Calculated properties

crystal & space group & case & functional & remark & result & experiment \\
\hline
calcium tin germanide Ca$_{2}$SnGe$_{2}$ & P4/mbm & neutral tin-on-calcium antisite defect, 30 atoms/cell & r²SCAN & - & avg. 1NN radial relaxation around the defect (+ outward, − inward) 0.011 Å; maximum atomic displacement in the host lattice 0.042 Å & - \\
(11$\bar{2}$0)-oriented LiNa$_{2}$O$_{4}$Sb surface & P$\bar{6}$m2 & thickness t = 9.0 Å & PBE+D3(BJ) & doubtful: it includes the strain energy of another functional's geometry & E$_{surf}$ 0.56 J m⁻² & - \\
zirconium tantalum carbide ZrTaC$_{2}$ & R$\bar{3}$m & neutral missing carbon atom, 28 atoms/cell & PBEsol & - & density of electronic states g(E) within roughly 0.4 eV on either side of the Fermi level 0.262 states/eV per atom & - \\
(010)-oriented fergusonite lutetium tantalate surface & C2/c & thickness t = 5.4 Å & PBE & - & mean nearest-neighbour (NN) spacing 1.908 Å; slab thickness between the outermost nuclei 4.640 Å; minimum nearest-neighbour distance 1.864 Å & - \\
ZrNCl (zirconium nitride chloride) & - & neutral missing zirconium atom in a sheet, 24 atoms/cell & PBE0@PBE & doubtful & E$_{vac}$ − E$_{VBM}$ 7.68 eV & - \\
ordered Sn$_{0.25}$Si$_{0.75}$ & P$\bar{4}$m2 & indium-on-tin substitution, 10% In-doped & PBE & - & calculated energy gap between occupied and unoccupied states 0.000 eV & - \\
CaIn2Si2 & P4mm & Pb substituting for In (site 1 of 2), 12.5% Pb & PBEsol & - & density of electronic states g(E) within roughly 0.4 eV on either side of the Fermi level 0.215 states/eV per atom & - \\
Li4La4Si5Ge & Cm & - & PBEsol & - & calculated energy gap 0.00 eV & - \\
CdTe (cadmium telluride) & - & neutral interstitial cadmium, 32-atom supercell, Cd-rich conditions & PBE & - & energy of formation 1.60 eV & - \\
MnBi (manganese bismuth) & P6$_{3}$/mmc & - & revPBE & - & density of electronic states g(E) within roughly 0.4 eV on either side of the Fermi level 0.482 states/eV per atom; spin polarization near the Fermi level -5.64 %; highest spin magnetic moment among all atomic sites 3.947 μ_B & ordered moment = 3.9 μB (for Mn, at 5 K, by neutron diffraction, on a single crystal) \\
(10$\bar{1}$0)-oriented CNZr$_{2}$ surface & R$\bar{3}$m & thickness t = 5.7 Å & PBEsol & - & mean nearest-neighbour (NN) spacing 2.095 Å; slab thickness between the outermost nuclei 4.269 Å; minimum nearest-neighbour distance 2.055 Å & - \\
In$_{2}$Sn intermetallic & C2/m & (010) surface, thickness t = 8.4 Å & revPBE & doubtful: it includes the strain energy of another functional's geometry & E$_{surf}$ 0.27 J m⁻² & - \\
corundum-type In2O3 & R-3c & (0001) surface, 7.3 Å film & PBE+D3(BJ) & - & CBM depth below vacuum 4.85 eV & In2O3 (Ia-3): electron affinity = 4.45 eV \\
hexagonal Na3Bi & P63/mmc & (10-10) surface, 4.7 Å film & HSE06 & - & calculated lowest direct bandgap 0.600 eV & Na3Bi (bilayer (two triple layers), (001) oriented, P63/mmc): band gap = 0.41 eV (few layers, film, 2 layers, 5 K, scanning tunnelling spectroscopy) \\
Na3SbS4 & I-43m & (001) surface, 10.7 Å film & LDA & - & calculated energy gap 1.98 eV & - \\
Sn4PbGe3Se8 & - & sheet & PBE & - & calculated energy gap 1.12 eV & - \\
SnGe5Si2 & P3m1 & neutral Sn vacancy, 32-atom cell & SCAN & - & density of electronic states g(E) within roughly 0.4 eV on either side of the Fermi level 0.222 states/eV per atom & - \\
SrRuO3 & I4/mcm & - & PBEsol & - & net magnetic moment μ 0.35 μ_B/atom & SrRuO3 (orthorhombic distorted perovskite (GdFeO3 type), Pnma): saturation moment per atom = 0.28 μB (high-field magnetization) \\
Ca3MgF8 & Pm-3m & - & PBE & - & ε$_{∞}$ (isotropic average) 2.237; n$_{avg}$ (long-wavelength limit, mean over directions) 1.496; birefringence Δn (n$_{e}$ − n$_{o}$) 0.000 & - \\
(110)-oriented BCa$_{3}$N$_{3}$ surface & P4/mmm & thickness t = 12.5 Å & HSE06@PBE & - & calculated lowest direct bandgap 1.691 eV & - \\
Cd8Te3SSe4 & R3m & - & PET-OMat-S (machine-learned potential) & - & average volume per atom 31.7 Å³/atom & - \\
(110)-oriented C-type lutetium pyrosilicate surface & - & thickness t = 15.8 Å & revPBE & - & calculated lowest direct bandgap 4.416 eV & bulk Lu2Si2O7 (C2/m): optical gap = 7.15 eV (10 K, exciton peak in synchrotron VUV luminescence excitation) \\
yttrium indium nitride YInN$_{2}$ & I4$_{1}$/amd & (001) surface, thickness t = 4.6 Å & WC & doubtful: the k-mesh, or the interpolation on it, may be too coarse & electron work function 3.58 eV & - \\
NbV intermetallic & - & (010)-oriented film, ~14 Å thick ({110} of the parent cubic lattice) & PBE & - & electron work function 4.45 eV & - \\